Benchmark for Eu3Fe5O12 (Ia-3d)

### Shear modulus
| source | value | notes |
|---|---|---|
| expt. | 74.5 GPa | garnet, 298 K, Hill average of single-crystal stiffnesses |
| PBE0 | 77.5 GPa | calculated |
| r²SCAN+D4 | 72.2 GPa | calculated |
| PBE+U | 63.7 GPa | calculated |
| BLYP | 57 GPa | calculated |
| revPBE | 55.2 GPa | calculated |
| DFT (PBEsol) | 56.2 GPa | calculated |
| DFT (PBE) | 54.6 GPa | calculated |
| DFT-LDA | 61 GPa | calculated |
| PBE+D3 | 56.1 GPa | calculated |
| B3LYP | 74.7 GPa | calculated |
| r2SCAN meta-GGA | 71.5 GPa | calculated |
| HSE06 hybrid DFT | 77.3 GPa | calculated |
| r²SCAN+rVV10 | 72.1 GPa | calculated |
| HSEsol | 79.9 GPa | calculated |

### C12
| source | value | notes |
|---|---|---|
| expt. | 107 GPa | garnet |
| DFT (PBEsol) | 103 GPa | calculated |
| r²SCAN0 | 114 GPa | calculated |
| revPBE | 82.9 GPa | calculated |
| DFT (PBE) | 91.6 GPa | calculated |
| PBE+U | 86.8 GPa | calculated |
| DFT-LDA | 96.4 GPa | calculated |
| r²SCAN+D3 | 104 GPa | calculated |
| HSEsol | 115 GPa | calculated |
| PBE0 | 107 GPa | calculated |
| r2SCAN meta-GGA | 102 GPa | calculated |
| B3LYP | 98.6 GPa | calculated |
| r²SCAN+D4 | 104 GPa | calculated |
| HSE06 hybrid DFT | 106 GPa | calculated |
| PBE+D3 | 95.9 GPa | calculated |

### Volume
| source | value | notes |
|---|---|---|
| expt. | 12.20 Å³/atom | diffraction |
| PBE0 | 12.15 Å³/atom | calculated |
| DFT (PBEsol) | 11.7 Å³/atom | calculated |
| DFT-LDA | 11.13 Å³/atom | calculated |
| HSE06+D3 | 11.92 Å³/atom | calculated |
| r2SCAN meta-GGA | 12.15 Å³/atom | calculated |
| DFT (PBE) | 12.31 Å³/atom | calculated |
| PBE+U | 12.6 Å³/atom | calculated |
| r²SCAN+rVV10 | 12.02 Å³/atom | calculated |
| BLYP | 12.82 Å³/atom | calculated |
| r²SCAN+D4 | 12.06 Å³/atom | calculated |
| HSE06 hybrid DFT | 12.16 Å³/atom | calculated |
| r²SCAN+D3 | 12.05 Å³/atom | calculated |
| revPBE+D3 | 12.17 Å³/atom | calculated |
| revPBE | 12.71 Å³/atom | calculated |